Simulation summary

LiPbBr3 (R3c) / r2SCAN+rVV10 / theoretical density 5.26 g/cm^3 / E_compound − E_competing phases 27 meV/atom / cohesive energy per atom 3.13 eV per atom
BaPdSi3 (I-4m2) / r²SCAN / theoretical band gap Eg 0.00 eV
TaSiTeI7 (C2/m) / r2SCAN+D4 / theoretical band gap Eg 0.11 eV
Mn2Co4AlSi (P4/mmm) / r²SCAN / theoretical density 7.50 g/cm^3 / E_compound − E_competing phases -14 meV/atom / cohesive energy per atom 4.64 eV per atom / electronic density of states at the Fermi level N(EF) 0.37 per eV per atom
Hf2ON2 (P-3m1) / HSE06 / theoretical band gap Eg 2.84 eV
Cu2WS7 (P21) / r2SCAN+rVV10 / E_f -0.35 eV per atom
half-Heusler VRuSb (F-43m) / HSE06 / theoretical band gap Eg 1.16 eV
Y2SbAs (I41/amd) / r2SCAN+rVV10 / E_f -1.58 eV per atom
perovskite-type MnSiO3 / r2SCAN+U / mean atomic volume 8.6 A^3/atom [expt.: MnSiO3 (P-1): volume 11.60 Å³/atom (diffraction)]
MnPtGa (Ima2) / r²SCAN / maximum atomic magnetic moment μ_max 4.02 μ_B / μ_0M_s 1.02 T / abs((N_↑ − N_↓)/(N_↑ + N_↓)) at EF 32 % / lowest energy among non-FM spin configurations, referenced to FM 18 meV per magnetic atom [expt.: MnPtGa (Ni2In type, P63/mmc): saturation moment per atom 1.05 μB (powder, magnetometry)]
YPd2Ge2 (I4/mmm), (112) surface / r²SCAN / γ_surf 1.24 J/m^2
CaPd2O4 (I41/a) / PBE / E_f -1.17 eV per atom
TiNiSi-type MnNiSi / r²SCAN / maximum atomic magnetic moment μ_max 3.15 μ_B / μ_0M_s 0.99 T / abs((N_↑ − N_↓)/(N_↑ + N_↓)) at EF 10 % / lowest energy among non-FM spin configurations, referenced to FM 55 meV per magnetic atom [expt.: saturation moment per atom 0.773 μB (300 K, at 20 kOe)]
Rb2FeO4 (Pnma) / r2SCAN+U / theoretical band gap Eg 2.23 eV
BaGaF5 (P212121) / r²SCAN / theoretical density 5.15 g/cm^3 / E_compound − E_competing phases -77 meV/atom / cohesive energy per atom 4.85 eV per atom
Sc3Zr(BO3)4 (R32) / PBE / maximum atomic magnetic moment μ_max 0.23 μ_B / μ_0M_s 0.05 T / abs((N_↑ − N_↓)/(N_↑ + N_↓)) at EF 89 % / lowest energy among non-FM spin configurations, referenced to FM 23 meV per magnetic atom
Ni3Ru2Os2O12 (C2/m) / PBE / mean atomic volume 10.5 A^3/atom
RbCr3O8 (C2/m) / HSE06 / theoretical band gap Eg 3.08 eV
YPaSe4 (P2/c) / r2SCAN+rVV10 / E_f -1.77 eV per atom
KSrRh4As4 (P4/mmm) / r²SCAN / mean atomic volume 20.7 A^3/atom
KPtGa2 (R-3m) / r2SCAN+rVV10 / theoretical density 6.48 g/cm^3 / E_compound − E_competing phases 2 meV/atom / cohesive energy per atom 3.74 eV per atom / electronic density of states at the Fermi level N(EF) 0.25 per eV per atom
CsLiTl2Cl6 (P3m1) / rev-vdW-DF2 / theoretical band gap Eg 2.07 eV
LuY2O4Br (Cmcm) / PBEsol / theoretical density 6.23 g/cm^3
ReO2 (Fm-3m) / PBE / shear modulus 136 GPa / Young's modulus (Y) 356 GPa